GaIn2ScO6 (R3), +1% [1-100] uniaxial strain by PBEsol (remark: doubtful) -> hole effective mass m_h* harmonically averaged over directions 1.960 m0
ordered Sn0.25Ge0.25Si0.5O2 (Imm2), 15 GPa by HSE06@PBE -> calculated band gap 5.17 eV
ordered Ta0.5Nb1.5CN (Cm), uniaxial ε_[010] = +2%, ε_⊥ = 0 by PBE -> DOS near E_F (about ±0.2 eV) 0.427 states/eV per atom
B-niobium pentoxide (C2/c) by PET-OMat-S (machine-learned potential) -> cell volume per atom 12.7 Å³ per atom [experiment: volume = 11.91 Å³/atom (diffraction)]
ordered AlTe0.25Se0.25S0.5 (P3m1) by LDA -> cell volume per atom 23.7 Å³ per atom
Ti (titanium) (P6/mmm), ε_biax = -0.8% in the (11-20) plane by GFN1-xTB (tight binding) -> cell volume per atom 18.0 Å³ per atom [experiment: unstrained Ti (P63/mmc): volume = 17.66 Å³/atom (diffraction)]
SnNbCa2O6 (P4/mmm) by PBEsol -> cell volume per atom 12.9 Å³ per atom
Nb2YLaO8 (P2), (100) biaxial strain, ε_∥ = +1.5%, ε_⊥ = 0 by HSE06@PBE -> calculated lowest direct band-gap energy E_dir 5.660 eV
B1 zirconium nitride, -1.6% [001] uniaxial strain by PBE -> DOS near E_F (about ±0.2 eV) 0.330 states/eV per atom, Fermi-surface average of v_F 10.14 10⁵ m/s, strain energy per atom 5.165 meV atom⁻¹, uniaxial tensile stress (negative in compression) -8.398 GPa
ZnPbS2 (R3m) by HSE06@PBE -> calculated band gap 1.35 eV
NbFePb2O6 (Pmm2), AFM stacking of FM (100) layers by PBEsol (remark: doubtful) -> energy relative to the ferromagnetically initialized state -62.06 meV per Fe atom
InLiCs2I6 (P4/mmm) by MACE-MPA-0 (machine-learned potential) (remark: doubtful: it relaxed to a cell whose proportions differ from the given one's by over 8%) -> cell volume per atom 45.7 Å³ per atom
WGe (P-6m2) by r2SCAN -> C13 192.4 GPa, C33 388.7 GPa, C44 199.0 GPa, Hill-averaged Poisson ratio 0.275, longitudinal acoustic velocity (polycrystalline average) 5.189 km s⁻¹, transverse wave speed c_T in a polycrystalline solid 2.890 km s⁻¹
Pb2SSe (P3m1) by HSE06 -> calculated lowest direct band-gap energy E_dir 1.693 eV [experiment: PbS0.5Se0.5 (alloy, Fm-3m): band gap = 0.33 eV (300 K)]
TiSiO4 (P-3m1) by WC -> cell volume per atom 20.5 Å³ per atom
rock-salt strontium selenide by LDA -> cell volume per atom 28.9 Å³ per atom [experiment: volume = 30.23 Å³/atom (diffraction)]